First-principles data

- AsNb2Rb3Se11 (Cc): B3LYP enthalpy of formation -0.9 eV atom⁻¹
- ErVO4 (erbium orthovanadate) (I4_1/amd): vdW-DF-cx compression modulus 145 GPa [experiment: bulk modulus = 134 GPa (single crystal, single-crystal XRD in helium)]
- titanite-type CaO5Si2: PBE+D3 enthalpy of formation -2.9 eV atom⁻¹ [experiment: CaO5Si2 (P-1): formation enthalpy = -2483 kJ/mol (by high-temperature oxide melt calorimetry)]
- 1T-PtS2 (P-3m1): r²SCAN calculated direct gap E_g^dir 1.38 eV
- Co3Al2Si3O12 (Ia-3d): B3LYP calculated direct gap E_g^dir 4.80 eV
- CaO (calcium oxide): MACE-MPA-0 (a learned potential that was trained on PBE), at its own relaxed structure and not DFT's volume 14 Å3/atom [experiment: volume = 13.94 Å³/atom (298 K, diffraction)]
- GeLi2PbS4 (I-42m): r²SCAN0 calculated direct gap E_g^dir 4.02 eV
- cryolite (sodium hexafluoroaluminate): HSE06 unit-cell edge length a 5.414 Å, unit-cell parameter b 5.624 Å, lattice constant c 9.483 Å, β 124.69 ° [experiment: a = 5.392, b = 5.601, c = 7.756 Å (monoclinic alpha phase, powder, 5 K, P21/n setting, neutron diffraction, on the paper's own axes)]
- beta-K3AlF6 (I4/m): r²SCAN+rVV10 volume 15 Å3/atom
- P2Se5 (phosphorus pentaselenide) (P2_1/c): HSE06+D3 calculated direct gap E_g^dir 1.86 eV
- GdNi (Cmcm): rev-vdW-DF2 enthalpy of formation -0.4 eV atom⁻¹ [experiment: formation enthalpy = -60 kJ/mol (by direct synthesis calorimetry)]
- rutile SnO2 (P42/mnm): optB86b-vdW elastic stiffness constant C33 391 GPa, elastic stiffness constant C44 88.3 GPa, elastic stiffness constant C66 189 GPa [experiment: C33 = 449.6 GPa (single crystal), C44 = 103.1 GPa (single crystal, 300 K), C66 = 207.4 GPa (single crystal)]
- Pb5Ge3O11 (lead germanate) (P3): optB86b-vdW unit-cell edge length a 10.262 Å, lattice constant c 10.733 Å [experiment: a = 10.19, c = 10.624 Å (ferroelectric, trigonal P3)]
- orthorhombic zinc silicon nitride, at the r²SCAN equilibrium geometry: B3LYP calculated direct gap E_g^dir 5.64 eV
- Al4BaSe7 (Pc): LDA enthalpy of formation -1.1 eV atom⁻¹
- tremolite (Ca2H2Mg5O24Si8): HSEsol unit-cell edge length a 9.807 Å, unit-cell parameter b 17.927 Å, lattice constant c 5.252 Å, β 104.64 °
- monoclinic copper germanium sulfide (Cc): LAK shear modulus (isotropic average) 37.9 GPa, polycrystalline elastic modulus E 97.1 GPa, isotropic Poisson ratio ν 0.282, elastic stiffness constant C11 141 GPa, elastic stiffness constant C12 46.0 GPa, elastic stiffness constant C13 39.5 GPa
- FeOCl (iron oxychloride) (Pmmn): BEEF-vdW (remark: in its own antiferromagnetic order) net spin moment 0.0 Bohr magnetons per atom
- tetragonal sodium thiophosphate: B3LYP (remark: the highest of several in any direction) ω_LO(q → 0) 553 1/cm
- LuN (Fm-3m): GGA-PBEsol volume 13 Å3/atom [experiment: volume = 13.53 Å³/atom (diffraction)]
- Ge2MnNa2Se6 (I4/mcm), based on the r²SCAN-rVV10 crystal structure: LC-ωPBE calculated E_gap 7.1 eV [experiment: optical gap = 1.93 eV (an indirect gap, at an unstated temperature, by UV-vis-NIR spectroscopy)]
- bertrandite (Be4H2O9Si2): vdW-DF-cx elastic stiffness constant C33 219 GPa, elastic stiffness constant C44 89.5 GPa, elastic stiffness constant C66 60.5 GPa
- skutterudite rhodium triarsenide: rVV10 unit-cell edge length a 8.668 Å [experiment: a = 8.443 Å]
- NZP-type O12P3RbTi2: HSE06 enthalpy of formation -2.7 eV atom⁻¹
- chalcopyrite ZnGeAs2 (I-42d), on the r2SCAN structure: G0W0@r²SCAN calculated E_gap 1.0 eV [experiment: band gap = 1.15 eV]
- Ru2Si3 (Pbcn): HSEsol unit-cell edge length a 10.951 Å, unit-cell parameter b 8.864 Å, lattice constant c 5.480 Å [experiment: a = 10.991, b = 8.905, c = 5.495 Å (diffraction, on the paper's own axes)]
- Pt2Tm (Fd-3m): AM05 volume 18 Å3/atom [experiment: volume = 17.97 Å³/atom (diffraction)]
- W5Si3-type Cr5Si3: rev-vdW-DF2 enthalpy of formation -0.3 eV atom⁻¹ [experiment: formation enthalpy = -270 kJ/mol]
- pyrochlore yttrium dititanate: B3LYP frequency of the highest optical mode at Γ with LO–TO splitting 781 1/cm
- Heusler Co2SiTi: optB86b-vdW Co spin moment 1.00 Bohr magnetons, Ti spin moment 0.01 Bohr magnetons
- SrBi2Nb2O9 (Cmc21), on the r2SCAN structure: HSE06 calculated E_gap 3.6 eV [experiment: band gap = 3.43 eV (powder, UV-visible absorption edge)]
- Sr(N3)2 (Fddd): HSE06+D3 calculated E_gap 5.0 eV